crystal & symmetry & case & theory & remark & result & measured \\
\hline
cubic Ag2NiSn & Fm-3m, #225 & at 6 GPa & DFT (PBEsol) & - & a-axis lattice constant 6.296 Å; ρ 10.46 g/cc; mean nearest-neighbour distance 2.726 Å; smallest first-neighbour distance of silver 2.726 Å; longest Ag bond length in the first coordination shell 2.726 Å; relative change in volume ΔV/V0 -4.388 % & - \\
tetragonal Cs2AgSbI6 & P4/mmm, #123 & at 6 GPa & DFT (PBE) & - & a-axis lattice constant 5.715 Å; c-axis lattice parameter 11.21 Å; ρ 5.700 g/cc; mean nearest-neighbour distance 3.030 Å; smallest first-neighbour distance of antimony 2.851 Å; longest Sb bond length in the first coordination shell 2.857 Å & - \\
CoPt2NiSi2 & R3m & at 12 GPa & r2SCAN meta-GGA & - & a-axis lattice constant 4.021 Å; c-axis lattice parameter 17.33 Å; ρ 11.58 g/cc; mean nearest-neighbour distance 2.278 Å; smallest first-neighbour distance of silicon 2.194 Å; longest Si bond length in the first coordination shell 2.795 Å & - \\
Co4SnP & P-6m2 & at 8 GPa & DFT (PBE) & - & a-axis lattice constant 4.010 Å; c-axis lattice parameter 5.031 Å; ρ 9.134 g/cc; mean nearest-neighbour distance 2.340 Å; smallest first-neighbour distance of tin 2.315 Å; longest Sn bond length in the first coordination shell 2.666 Å & - \\
rhombohedral Sn2Ge3Si3 & R3m, #160 & - & DFT (PBEsol) & - & a-axis lattice constant 4.099 Å; c-axis lattice parameter 40.32 Å; ρ 4.581 g/cc; mean nearest-neighbour distance 2.456 Å & - \\
tetragonal Ba2CuTeO6 & I4/mmm, #139 & - & DFT (PBEsol) & doubtful & a-axis lattice constant 5.620 Å; c-axis lattice parameter 8.421 Å & - \\
Ti2TaNi2Al11 & P4mm & - & DFT (PBE) & - & a-axis lattice constant 3.900 Å; c-axis lattice parameter 15.87 Å; ρ 4.754 g/cc; mean nearest-neighbour distance 2.701 Å; smallest first-neighbour distance of nickel 2.589 Å; longest Ni bond length in the first coordination shell 2.888 Å & - \\
Rb2NaFeF6 elpasolite & - & - & DFT (PBE) & - & a-axis lattice constant 8.614 Å; ρ 3.780 g/cc; mean nearest-neighbour distance 2.225 Å & a = 8.462 Å (single crystal, 293 K, single-crystal X-ray diffraction) \\
Mn2Fe3Ni7 & Fmmm & +1% biaxial strain in the (001) plane & DFT (PBEsol) & - & a-axis lattice constant 5.013 Å; b 7.069 Å; c-axis lattice parameter 14.90 Å; ρ 8.656 g/cc; mean nearest-neighbour distance 2.464 Å; smallest first-neighbour distance of manganese 2.488 Å & - \\
Li4SrSe2I2 & P4/mmm & - & DFT (PBEsol) & - & a-axis lattice constant 4.682 Å; c-axis lattice parameter 11.25 Å; ρ 3.548 g/cc; mean nearest-neighbour distance 2.677 Å; smallest first-neighbour distance of selenium 2.471 Å; longest Se bond length in the first coordination shell 2.471 Å & - \\
orthorhombic Gd2TiO2S3 & Pbam, #55 & - & PBE+U & - & a-axis lattice constant 9.276 Å; b 9.919 Å; c-axis lattice parameter 3.738 Å & - \\
monoclinic BiSbTe3 & C2/m, #12 & - & PBE+D3(BJ) & - & a-axis lattice constant 15.32 Å; b 4.272 Å; c-axis lattice parameter 9.744 Å; ρ 7.453 g/cc; mean nearest-neighbour distance 2.931 Å; β angle of the conventional unit cell 94.27 ° & - \\
rhombohedral ScZnAlO4 & R3m, #160 & -2% biaxial strain in the (0001) plane & DFT (PBEsol) & - & a-axis lattice constant 3.154 Å; c-axis lattice parameter 25.70 Å; ρ 4.530 g/cc; mean nearest-neighbour distance 1.917 Å; smallest first-neighbour distance of oxygen 1.821 Å; longest O bond length in the first coordination shell 2.109 Å & - \\
monoclinic Cd6Se5Te & Cm, #8 & +2.25% biaxial strain in the (010) plane & r2SCAN meta-GGA & - & a-axis lattice constant 23.31 Å; b 4.294 Å; c-axis lattice parameter 7.332 Å; ρ 5.418 g/cc; mean nearest-neighbour distance 2.690 Å; smallest first-neighbour distance of cadmium 2.667 Å & - \\
CaAg2CrF7 & Ima2 & - & PBE+U & - & a-axis lattice constant 11.24 Å; b 7.856 Å; c-axis lattice parameter 7.913 Å & - \\
hexagonal Ba3WV2O9 & P6_3/mmc, #194 & - & PBE+U & - & a-axis lattice constant 5.802 Å; c-axis lattice parameter 14.41 Å & - \\
monoclinic Eu2SiO4 & - & - & PBE+U & - & a-axis lattice constant 5.758 Å; b 7.172 Å; c-axis lattice parameter 11.10 Å; β angle of the conventional unit cell 117.6 ° & a = 5.651 Å (X-ray diffraction by Felsche, on the paper's own axes) \\
Fe2IrB2 & Pnnm & - & DFT (PBE) & - & a-axis lattice constant 7.165 Å; b 9.359 Å; c-axis lattice parameter 2.869 Å & - \\
Hf2S3Se & P3m1 & at 4 GPa & PBE+D3(BJ) & - & a-axis lattice constant 3.570 Å; c-axis lattice parameter 11.12 Å; ρ 7.199 g/cc; mean nearest-neighbour distance 2.539 Å; smallest first-neighbour distance of sulfur 2.511 Å; longest S bond length in the first coordination shell 2.526 Å & - \\
cubic Mg3MnFe2 & Fd-3m, #227 & - & DFT (PBE) & - & a-axis lattice constant 11.60 Å & - \\
Y2GeSiO7 & Cm & +2% biaxial strain in the (001) plane & DFT (PBEsol) & - & a-axis lattice constant 7.053 Å; b 9.223 Å; c-axis lattice parameter 4.744 Å; ρ 4.306 g/cc; mean nearest-neighbour distance 1.789 Å; smallest first-neighbour distance of oxygen 1.647 Å & - \\
tetragonal Ba2TiSnO6 & P4/mmm, #123 & -0.5% biaxial strain in the (001) plane & DFT (PBEsol) & - & a-axis lattice constant 4.047 Å; c-axis lattice parameter 8.125 Å; ρ 6.704 g/cc; mean nearest-neighbour distance 2.162 Å; smallest first-neighbour distance of titanium 1.953 Å; longest Ti bond length in the first coordination shell 2.024 Å & - \\
orthorhombic SrHgPBr & Pmm2, #25 & +2% uniaxial strain along [001] & DFT (PBE) & - & a-axis lattice constant 4.528 Å; b 6.104 Å; c-axis lattice parameter 4.698 Å; ρ 5.104 g/cc; mean nearest-neighbour distance 2.806 Å; smallest first-neighbour distance of strontium 3.075 Å & - \\
monoclinic GaAlS3 & Cc, #9 & -1.5% biaxial strain in the (001) plane & r2SCAN meta-GGA & - & a-axis lattice constant 11.09 Å; b 6.369 Å; c-axis lattice parameter 7.036 Å; ρ 3.003 g/cc; mean nearest-neighbour distance 2.224 Å; smallest first-neighbour distance of aluminum 2.178 Å & - \\
hexagonal CrSi2 & P6_422, #181 & - & r2SCAN meta-GGA & - & a-axis lattice constant 4.366 Å; c-axis lattice parameter 6.316 Å; ρ 5.167 g/cc; mean nearest-neighbour distance 2.453 Å; smallest first-neighbour distance of silicon 2.452 Å; longest Si bond length in the first coordination shell 2.525 Å & a = 4.45 Å (C40), density = 5 g/cm³ (C40, pycnometry) \\
EuNd2FeGe2 & Pnma & - & PBE+U & - & a-axis lattice constant 12.10 Å; b 4.297 Å; c-axis lattice parameter 11.97 Å & - \\
rhombohedral AuAgIn & R3m, #160 & - & r2SCAN meta-GGA & - & a-axis lattice constant 3.155 Å; c-axis lattice parameter 20.34 Å; ρ 11.92 g/cc; mean nearest-neighbour distance 2.876 Å & - \\
monoclinic In10GaSn & C2, #5 & +1.2% biaxial strain in the (001) plane & DFT (PBE) & - & a-axis lattice constant 11.68 Å; b 5.827 Å; c-axis lattice parameter 10.15 Å; ρ 6.815 g/cc; mean nearest-neighbour distance 3.295 Å; smallest first-neighbour distance of gallium 3.246 Å & - \\
monoclinic MnZnSe2 & C2/m, #12 & - & DFT (PBEsol) & - & a-axis lattice constant 6.560 Å; b 3.763 Å; c-axis lattice parameter 6.038 Å; ρ 6.202 g/cc; mean nearest-neighbour distance 2.648 Å; β angle of the conventional unit cell 90.11 ° & Zn0.5Mn0.5Se (alloy, wurtzite, P63mc): density = 4.7869 g/cm³ (X-ray density, X-ray diffraction) \\
orthorhombic PrNiIn3Sn & Cmcm, #63 & - & DFT (PBE) & - & a-axis lattice constant 4.525 Å; b 16.88 Å; c-axis lattice parameter 7.358 Å & - \\
TiMo4 & Fmmm & - & DFT (PBE) & - & a-axis lattice constant 3.157 Å; b 4.515 Å; c-axis lattice parameter 22.26 Å; ρ 9.039 g/cc; mean nearest-neighbour distance 2.721 Å & - \\
AgZnBiS4 & I-4 & at 0.5 GPa & r2SCAN meta-GGA & - & a-axis lattice constant 5.663 Å; c-axis lattice parameter 10.74 Å; ρ 4.923 g/cc; mean nearest-neighbour distance 2.378 Å; mean bond length between the Ag site and its 4 nearest neighbours 2.518 Å & - \\